{"compound": "Cd3Hg3SSe5", "space_group": "P3m1", "method": "SevenNet-l3i5+D3(BJ) (machine-learned potential)", "E_form [eV/atom]": -0.37}
{"compound": "alpha-quartz GeO₂", "method": "DFT-PBEsol", "lowest optical phonon frequency at Γ (imaginary shown as negative) [cm-1]": 120.3, "average high-frequency dielectric constant": 3.176, "directionally averaged long-wavelength refractive index": 1.782, "birefringence Δn (ne − no)": 0.031, "observed": "refractive index = 1.708 (crystalline, 4-coordinated Ge, at 589 nm, mean over crystal directions if anisotropic), size of the birefringence = 0.04 (hexagonal); GeO2 (P42/mnm): electronic permittivity = 4.1 (in the basal plane)"}
{"compound": "HfWSe₂Te₂", "space_group": "#10", "method": "DFT-r2SCAN", "mean distance between the tungsten site and the 6 closest atoms [Å]": 2.644}
{"compound": "RbScO2", "space_group": "P63/mmc", "system": "-4.5% biaxial strain in the (0001) plane", "method": "DFT-PBE", "out-of-plane strain ε⊥ for the (0001) orientation [%]": 1.536}
{"compound": "trigonal Te", "space_group": "#154", "system": "under uniaxial strain of +3.6% in the [0001] direction, other dimensions fixed", "method": "PET-MAD-S 1.6 (machine-learned potential)", "remark": "without LO-TO splitting", "maximum zone-center phonon frequency (no LO-TO splitting) [cm-1]": 135, "observed": "unstrained Te (P3221): highest zone-centre phonon = 141 cm⁻¹ (Raman at room temperature)"}
{"compound": "Pb₆SeTe₅", "space_group": "#12", "system": "+2.4% (100) biaxial strain, out-of-plane dimension fixed", "method": "DFT-PBEsol", "remark": "doubtful", "hole eff. mass (directional harmonic avg.) [m_e]": 0.147}
{"compound": "Ta₄MoN₄Cl₄", "space_group": "#156", "method": "rev-vdW-DF2", "E_form [eV/atom]": -0.59}
{"compound": "wurtzite SiGe", "space_group": "P63mc", "system": "-3.6% uniaxial strain along [0001], other dimensions held", "method": "HSE03", "theoretical minimum direct band gap [eV]": 0.553}
{"compound": "LaScAl₂O₆", "space_group": "#155", "system": "at 7.5 gigapascals", "method": "LAK", "CBM effective mass [m_e]": 2.09}
{"compound": "IrAl₃", "space_group": "#166", "system": "-2.4% axial strain in the [1-100] direction", "method": "DFT-PBEsol", "DOS near EF (about ±0.2 eV) [states/eV per atom]": 0.384, "E_strain [meV/atom]": 5.303, "uniaxial normal stress (compression negative) [GPa]": -4.678}
{"compound": "Ba₃Sn₂", "space_group": "#96", "system": "-1.5% axial strain in the [001] direction", "method": "HSE06@PBE", "theoretical minimum direct band gap [eV]": 0.998}
{"compound": "Ba₂ZrTiO₆", "space_group": "#123", "system": "(001) in-plane biaxial strain of +2.4%", "method": "WC", "remark": "doubtful: it includes the strain energy of another functional's geometry", "E_strain [meV/atom]": 20.17}
{"compound": "Tl₂TeCl₆", "space_group": "#225", "method": "DFT (LDA)", "theoretical minimum direct band gap [eV]": 2.403}
{"compound": "InAlSb₂", "space_group": "#160", "system": "[1-100]–[0001] shear strain: +2.25%", "method": "DFT-PBE", "E_strain [meV/atom]": 1.087, "shear stress σs [GPa]": 0.464}
{"compound": "Mn₅Ga₃Al₂", "space_group": "#12", "system": "ferromagnetic", "method": "LDA (VWN)", "DOS near EF (about ±0.4 eV) [states/eV per atom]": 0.608, "DOS spin polarization near EF [%]": -33.10, "maximum local spin moment [μ_B]": 2.383}
{"compound": "Hf₂GeSn", "space_group": "#160", "method": "DFT-PBE", "c13 [GPa]": 76.61, "c33 [GPa]": 169.5, "c44 [GPa]": 69.64, "ν (Hill average)": 0.302, "longitudinal sound velocity vl (polycrystalline) [km s⁻¹]": 3.783, "transverse sound velocity vt of the polycrystalline aggregate [km s⁻¹]": 2.013}
{"compound": "YBiH₂O₄", "space_group": "#6", "method": "DFT-PBE", "volume [Å³ per atom]": 12.2}
{"compound": "Zr₂Pt₃S₂Se₈", "space_group": "#164", "system": "+1.2% axial strain in the [11-20] direction", "method": "PBE+D3(BJ)", "DOS near EF (about ±0.4 eV) [states/eV per atom]": 0.194, "E_strain [meV/atom]": 1.124, "uniaxial normal stress (compression negative) [GPa]": 1.415}
{"compound": "Cu₂CdSnO₄", "space_group": "#12", "system": "+2% (001) biaxial strain, out-of-plane dimension fixed", "method": "DFT-PBEsol", "avg. NN distance rNN [Å]": 1.941, "minimum first-shell distance around O [Å]": 1.858, "d_max from O to its first coordination shell [Å]": 2.300}
{"compound": "AgAu₂Sn", "space_group": "#25", "system": "in the AgCu₂Sn lattice", "method": "DFT-r2SCAN", "DOS near EF (about ±0.2 eV) [states/eV per atom]": 0.226}
{"compound": "Ni2OF2", "space_group": "P42/nmc", "method": "PBE+U", "E_form [eV/atom]": -1.64}
{"compound": "Hg₂Zn₂SeTe₃", "space_group": "#160", "method": "PET-OMAD-S (machine-learned potential)", "E_form [eV/atom]": -0.27}
{"compound": "BaSi₂", "space_group": "#213", "system": "in the SrSi₂ lattice", "method": "PET-OMat-S (machine-learned potential)", "lowest optical phonon frequency at Γ (imaginary shown as negative) [cm-1]": 62.35}
{"compound": "Bi₂Sb₂Se₃Te₃", "space_group": "#6", "system": "(001) in-plane biaxial strain of -1%", "method": "DFT-HSE06", "theoretical VBM–CBM gap [eV]": 0.46}
{"compound": "LiMnPO4", "space_group": "I-4", "method": "DFT-HSE06", "maximum local spin moment [μ_B]": 4.551, "observed": "LiMnPO4 (olivine, Pnma): ordered moment = 5.2 μB (for Mn, neutron diffraction)"}
{"compound": "Na₃RbF₄", "space_group": "#221", "method": "PBE+D3", "CBM effective mass [m_e]": 1.11}
{"compound": "ZnSiN₂", "space_group": "#156", "system": "(0001) in-plane biaxial strain of +1.2%", "method": "PET-OMat-S (machine-learned potential)", "remark": "without LO-TO splitting", "maximum zone-center phonon frequency (no LO-TO splitting) [cm-1]": 976}
{"compound": "TaMoN₂", "space_group": "#187", "method": "DFT-PBE", "volume [Å³ per atom]": 10.5}
{"compound": "Sb4S3Se3", "space_group": "P21/m", "system": "+1% biaxial strain in the (001) plane", "method": "rSCAN", "CBM effective mass [m_e]": 0.35}
{"compound": "Hf₃SnSe₈", "space_group": "#12", "method": "TPSS", "remark": "doubtful: it includes the strain energy of another functional's geometry", "E_form [eV/atom]": -0.96}
{"compound": "LaFe2Ge2", "space_group": "I4/mmm", "system": "on the lattice of LaFe2Si2", "method": "DFT-PBEsol", "DOS near EF (about ±0.2 eV) [states/eV per atom]": 0.814}
{"compound": "HfGe2SiO8", "space_group": "P2/m", "method": "SevenNet-l3i5 (machine-learned potential)", "bulk modulus [GPa]": 226}